AcMg2Si2 in P4/mmm / GGA-PBEsol / net magnetic moment μ: 0.0 μ_B/atom
Cl6Co3O8Pt4 in P-3 / r²SCAN+U+rVV10 / theoretical band gap Eg: 2.1 eV
AsCdSb in Pna2_1, temperature: 300 / Boltzmann equation in PET-MAD, on a structure that the potential relaxed and DFT didn't / directionally averaged lattice contribution to the thermal conductivity at room temperature (MLFF + BTE): 2.54 W/(m K) / phonon thermal conductivity in the direction of highest conductivity at room temperature from Boltzmann transport calculations with an ML potential: 2.79 W/(m K) / lowest principal lattice thermal conductivity (LTC) at room temperature from a phonon BTE calculation with a machine learning potential (MLP): 2.39 W/(m K) / κL anisotropy (max/min) at room temperature from the phonon BTE with an ML potential: 1.17 / mean phonon thermal conductivity κph at room temperature for isotopically pure material (Boltzmann transport, machine-learned force field): 2.55 W/(m K) / average phonon linewidth-to-frequency ratio at room temperature from the Boltzmann transport equation with a machine-learned interatomic potential: 2.03 %
δ′-NTi2 / linear response in r²SCAN / electron-phonon interaction constant λ: 0.34
Sn3S4 in Pm-3m / r²SCAN / shear elastic modulus: 26 GPa / tensile modulus: 69 GPa
LiS2Tl in I-42d / HSE / theoretical direct band gap: 2.20 eV
BiK2O6V in Pnma, temperature: 900, bands: hse06, doping: 19 / Boltzmann transport at a constant relaxation time (r²SCAN's bands fitted to HSE06's, with spin-orbit coupling) / thermoelectric power from the band structure alone for 10¹⁹ holes/cm³ at 900 K: 644 μV K⁻¹ / conductivity effective mass m*c for 10¹⁹ cm⁻³ p-type doping at 900 K: 101.97 m_e / p-type complexity factor Nv*K* at 900 K and p = 10¹⁹ cm⁻³: 0.0 / peak thermoelectric power factor (PF) for holes at 900 K with a constant relaxation time of 10 fs: 1.6 μW/(cm K²) / doping-optimized p-type power factor along the most favorable axis at 900 K for a 10 fs scattering time: 2.0 μW/(cm K²) / best-to-worst-axis S²σ ratio at 900 K, at the hole concentration that maximizes the best-axis S²σ: 1.9
As2Se3 in R-3m / r²SCAN+rVV10 / bulk modulus: 40 GPa [experiment: As2Se3 (amorphous): bulk modulus = 14.37 GPa (298 K, adiabatic)]
Mg3S4V in R-3m, (01-18) surface plane / r²SCAN+rVV10 / ionization potential: 4.0 eV
Ba2ZnBi2 in Ibam / r²SCAN+rVV10 / cell volume per atom: 37 Å^3/atom [experiment: volume = 36.96 Å³/atom (200 K, diffraction)]
BeMg4O25Si10 in Cmme / r²SCAN / electronic dielectric permittivity εel (r2SCAN meta-GGA): 2.23
BaNb2O6 in Pbam / HSE / net magnetic moment μ: 0.0 μ_B/atom
HgMo5O32TaY9 in P2 / r²SCAN / shear elastic modulus: 47 GPa / tensile modulus: 125 GPa
MnN2Si in I-42d / HSE / theoretical band gap Eg: 3.4 eV [experiment: MnN2Si (Pna21): band gap = 3.5 eV (powder, diffuse reflectance)]
LiTaCoIn in F-43m / r²SCAN / net magnetic moment μ: 0.0 μ_B/atom
Ba4O19Rh6 in I23, wavelength: 633, thickness: 10 / r²SCAN, from the optical spectrum / Drude plasma energy ħω_p: 0.80 eV